Calculated properties

Q: What does r2SCAN give for Ag2MgI4 in I-42m?
A: The net magnetization is 0.00 μB/atom.

Q: What does HSE06 give for Bi1 Cl1 Sr2 in R-3m?
A: The calculated band gap is 1.15 eV.

Measurements on Rb2TiCl6 (Fm-3m) find a density of 2.92 g/cm³ (298 K).
Task: estimate the r²SCAN+rVV10 result for K2PtCl6-type Rb2TiCl6.
Answer: density 3.00 g/cm³, formation energy with respect to competing phases -123 meV per atom and cohesive energy per atom 3.80 eV/atom

As measured, N3 V1 Zn2 (alloy, P63mc) has a band gap of 2.15 eV (film, optical transmittance edge).
Q: What does r2SCAN give for N3 V1 Zn2 in Cmc21?
A: The calculated minimum vertical gap between the valence and conduction bands is 1.63 eV.

Q: What does r²SCAN+rVV10 give for Ag1 I1 In2 Te3 in Cm?
A: The density is 5.56 g/cm³, the formation energy with respect to competing phases is 19 meV per atom and the cohesive energy per atom is 2.88 eV/atom.

Q: What does r2SCAN give for Mg2 N3 Nb1 in Cmc21?
A: The net magnetization is 0.00 μB/atom.

Task: estimate the a fit to the RPA's screening (on r²SCAN's bands) result for Zn2GeS4 in I-42m.
Answer: inverse screening length 1.27 Å⁻¹

Task: estimate the r2SCAN result for LiBiSe2 in R-3m.
Answer: atomic volume 24.3 A^3/atom

Q: What does r2SCAN give for S4 Sn1 Zn2 in I-42m?
A: The ΔEf is -0.73 eV/atom.

Task: estimate the G0W0 from r²SCAN result for Ag1 I1 In2 S3 in Cm (start: r²SCAN).
Answer: lowest direct r2SCAN+G0W0 bandgap 1.94 eV and lowest direct bandgap relative to the fundamental bandgap (one-shot GW from r2SCAN) 0.00 eV

Experiment gives Ag2 Ge1 S3 (Cmc21) a density of 4.828 g/cm³ (orthorhombic, calculated from lattice parameters, X-ray).
Task: estimate the r2SCAN result for Ag2 Ge1 S3 in Cmc21.
Answer: density 4.76 g/cm³, formation energy with respect to competing phases 0 meV per atom and cohesive energy per atom 3.38 eV/atom

Q: What does r²SCAN+rVV10 give for Ba2 I1 P1 in R-3m?
A: The net magnetization is 0.00 μB/atom.

Q: What does r²SCAN with spin-orbit coupling give for Ag1 Ga2 I1 S3 in Cm?
A: The VBM spin splitting (r2SCAN) is 13 meV, the αR (VBM, r2SCAN) is 0.48 eV Å, the r²SCAN VB-edge uniaxial spin fraction is 100 %, the overall single-axis fraction of the VBM spin texture (r2SCAN) is 100 % and the CBM spin splitting (r2SCAN) is 1 meV.

In experiments on Ag2 S3 Si1 (monoclinic, P21/c), the density is 4.3988 g/cm³ (calculated from X-ray cell).
Q: What does HSE06 give for Ag2 S3 Si1 in Cmc21?
A: The calculated minimum vertical gap between the valence and conduction bands is 2.85 eV and the density is 4.34 g/cm³.

Q: What does r2SCAN give for chalcopyrite AgAlSe2?
A: The ΔEf is -0.74 eV/atom.

Q: What does HSE06 give for Ba2 Br1 P1 in R-3m?
A: The calculated minimum vertical gap between the valence and conduction bands is 1.88 eV.

Task: estimate the r²SCAN+rVV10 result for I1 P1 Sr2 in R-3m.
Answer: G-modulus 21.2 GPa and tensile modulus 52 GPa

Q: What does r²SCAN+rVV10 give for vacancy-ordered double perovskite Cs2HfBr6 in Fm-3m?
A: The atomic volume is 34.6 A^3/atom.

Q: What does HSE06 give for NiAs-type RhBi in P63/mmc?
A: The K_HSE06 is 137 GPa, the HSE06 shear modulus G is 50 GPa and the HSE06 Young's modulus is 133 GPa.

Task: estimate the r²SCAN+rVV10 result for vacancy-ordered double perovskite Cs2TiCl6.
Answer: bulk modulus B 16 GPa

Measurements on K2TiCl6 (Fm-3m) find a density of 2.4 g/cm³ (298 K).
Task: estimate the r²SCAN+rVV10 result for vacancy-ordered double perovskite K2TiCl6 in Fm-3m.
Answer: density 2.48 g/cm³, formation energy with respect to competing phases -80 meV per atom and cohesive energy per atom 3.78 eV/atom

Q: What does r2SCAN give for Cu2 Ge2 Sr1 in I4/mmm?
A: The atomic volume is 18.4 A^3/atom.

As measured, Ag2 Ge2 Sr1 (I4/mmm) has a volume of 21.49 Å³/atom (diffraction).
Q: What does r2SCAN give for Ag2 Ge2 Sr1 in I4/mmm?
A: The atomic volume is 21.5 A^3/atom.

When AgGaS2 (I-42d) is measured, the density is 4.702 g/cm³ (298 K).
Q: What does r²SCAN+rVV10 give for chalcopyrite AgGaS2?
A: The density is 4.73 g/cm³, the formation energy with respect to competing phases is -61 meV per atom and the cohesive energy per atom is 3.71 eV/atom.